First-principles data

1. KFrF$_2$ [R-3m, #166], -3.6% (0001) biaxial strain: PBEsol total (electronic + ionic) dielectric constant 8.3
2. beta-gallium(III) selenide [Cc, #9]: PBEsol (remark: doubtful) total (electronic + ionic) dielectric constant 12.3
3. ordered Hg$_{0.2}$Zn$_{0.8}$Te [I-4m2, #119]: PBEsol (remark: doubtful) total (electronic + ionic) dielectric constant 13.8
4. ordered Hg$_{0.2}$Zn$_{0.8}$Te$_{0.8}$S$_{0.2}$ [I-4, #82]: PBEsol (remark: doubtful) total (electronic + ionic) dielectric constant 13.3
5. ZnSr$_3$N$_2$O [P4/mmm, #123]: PBEsol (remark: doubtful) total (electronic + ionic) dielectric constant 19.5
6. ordered Mg$_{0.8}$Zn$_{0.2}$O [R-3m, #166]: PBEsol total (electronic + ionic) dielectric constant 12.8
7. CuS3SnY [Ama2]: PBEsol total (electronic + ionic) dielectric constant 31.0
8. K2TlTaSe4 [I-42m]: r²SCAN+D3(BJ)-ATM total (electronic + ionic) dielectric constant 11.8
9. KScO2 [P63/mmc]: r2SCAN total (electronic + ionic) dielectric constant 15.1
10. ordered Mg$_{0.25}$Zn$_{0.75}$Se$_{0.75}$Te$_{0.25}$ [Amm2, #38], +3% (001) biaxial strain, out-of-plane dimension fixed: r2SCAN total (electronic + ionic) dielectric constant 9.9
11. Zn$_2$SrO$_3$ [Immm, #71]: PBEsol total (electronic + ionic) dielectric constant 25.9
12. Pb$_2$SrCs$_2$Se$_4$ [C2/m, #12]: r2SCAN total (electronic + ionic) dielectric constant 11.1
13. 8H-SiC [P63mc], at 6 GPa: r2SCAN total (electronic + ionic) dielectric constant 9.8 [observed: SiC (wurtzite, P63mc) at ambient pressure: static permittivity 9.66 (six-layer hexagonal cell)]
14. MgZnS2 [P-4m2], -1% biaxial strain in the (001) plane: PBEsol total (electronic + ionic) dielectric constant 7.8
15. zirconium germanate (ZrGeO$_4$) [Cmmm, #65], +3% (001) biaxial strain: r2SCAN total (electronic + ionic) dielectric constant 28.4
16. alpha-zinc pyrovanadate [C2/c, #15], -1.5% axial strain along [001] at fixed cross-section: r2SCAN total (electronic + ionic) dielectric constant 9.3 [observed: unstrained Zn2V2O7 (C2/c): static permittivity 9.67 (polycrystal, microwave dielectric measurement)]
17. CsRbCaH4 [I4mm], +3% shear strain between [100] and [001]: r2SCAN total (electronic + ionic) dielectric constant 8.4
18. ordered BaSe$_{0.75}$Te$_{0.25}$ [I4/mmm, #139], +1% [110] uniaxial strain: r²SCAN+D3(BJ) total (electronic + ionic) dielectric constant 12.7
19. yttrium fluoroselenide (YSeF) [P-6m2, #187]: r2SCAN total (electronic + ionic) dielectric constant 17.0
20. BeLi$_2$SiTe$_4$ [I-4, #82], P = 6 GPa: r2SCAN total (electronic + ionic) dielectric constant 8.0
21. AgCuAl2Te4 [I-4], +3% biaxial strain in the (100) plane: PBEsol (remark: doubtful) total (electronic + ionic) dielectric constant 11.8
22. MgBeZn2Se4 [P3m1]: r2SCAN total (electronic + ionic) dielectric constant 8.5
23. SnHfGe$_2$O$_8$ [I-4, #82]: PBEsol total (electronic + ionic) dielectric constant 18.3
24. Cs$_2$H$_4$AsP [Imm2, #44]: PBEsol total (electronic + ionic) dielectric constant 9.9